Computed values

zinc-blende gallium mononitride in #216; DFT-LDA; volume 11.5 Å³/atom; vs expt.: GaN (P63mc): volume = 11.52 Å³/atom (diffraction)
hexagonal hafnium diboride; DFT (PBE); volume 10.0 Å³/atom; vs expt.: volume = 9.90 Å³/atom (diffraction)
ZrMo2 Laves phase, pressure: 5 GPa; EAM (force field); volume 17.7 Å³/atom; vs expt.: ZrMo2 (Fd-3m) at ambient pressure: volume = 18.20 Å³/atom (diffraction)
SnSi3 in P-4m2; PET-OMAD-S (machine-learned potential); volume 23.2 Å³/atom
dolomite-type SrB2SnO6 in #148; PET-OMAD-S (machine-learned potential); volume 11.9 Å³/atom; vs expt.: volume = 11.82 Å³/atom (diffraction)
β-HgS in F-43m; DFT (PBEsol); volume 25.5 Å³/atom; vs expt.: volume = 25.05 Å³/atom (diffraction)
Ga3AlAs4 in #160; GFN1-xTB (tight binding); volume 23.4 Å³/atom
L10 PtZn in #123; DFT (r2SCAN); volume 14.2 Å³/atom; vs expt.: volume = 14.40 Å³/atom (diffraction)
SnSi5 in #119, ε_biax = +3% in the (001) plane; DFT-LDA; volume 22.6 Å³/atom
TiWGe in R3m; DFT (PBE); volume 16.4 Å³/atom
γ-TiCu in P4/nmm, -1.2% biaxial strain in the (110) plane; DFT (r2SCAN); volume 13.9 Å³/atom; vs expt.: unstrained TiCu (P4/nmm): volume = 14.22 Å³/atom (diffraction)
Pd2Cd3 in #164; MS2; volume 19.4 Å³/atom
InI in Cmcm, at 3 GPa; PET-OMAD-S (machine-learned potential); volume 30.8 Å³/atom; vs expt.: InI (Cmcm) at ambient pressure: volume = 37.35 Å³/atom (diffraction)
TiCuAl in F-43m; DFT-LDA; volume 15.4 Å³/atom
hexagonal trilithium phosphide in #194, ε_biax = +1.5% in the (11-20) plane; PET-OMat-S (machine-learned potential); volume 15.0 Å³/atom; vs expt.: unstrained Li3P (P63/mmc): volume = 14.63 Å³/atom (167 K, diffraction)
GaBP2 in #115, ε_biax = -1.5% in the (001) plane; DFT (PBEsol); volume 15.1 Å³/atom
hcp Zn in P63/mmc, at 8 GPa; DFT (PBE); volume 13.9 Å³/atom; vs expt.: Zn (P63/mmc) at ambient pressure: volume = 15.21 Å³/atom (diffraction)
rhombohedral germanium(II) telluride; DFT (PBEsol); volume 26.1 Å³/atom; vs expt.: GeTe (Fm-3m): volume = 27.27 Å³/atom (diffraction)
ScAlN2 in #129, ε_biax = +2.4% in the (001) plane; PET-OMat-S (machine-learned potential); volume 10.5 Å³/atom
Si2GeSn in #42; DFT (PBE); volume 26.3 Å³/atom
ZrTa2B6 in #166; DFT (PBEsol); volume 9.3 Å³/atom
ScAu in #166; DFT-LDA; volume 18.3 Å³/atom; vs expt.: ScAu (Pm-3m): volume = 19.14 Å³/atom (diffraction)
K4H3Cl in Pm-3m; DFT (PBEsol); volume 25.3 Å³/atom
rock-salt burnt lime in #225; PW91; volume 14.1 Å³/atom; vs expt.: volume = 13.92 Å³/atom (298 K, diffraction)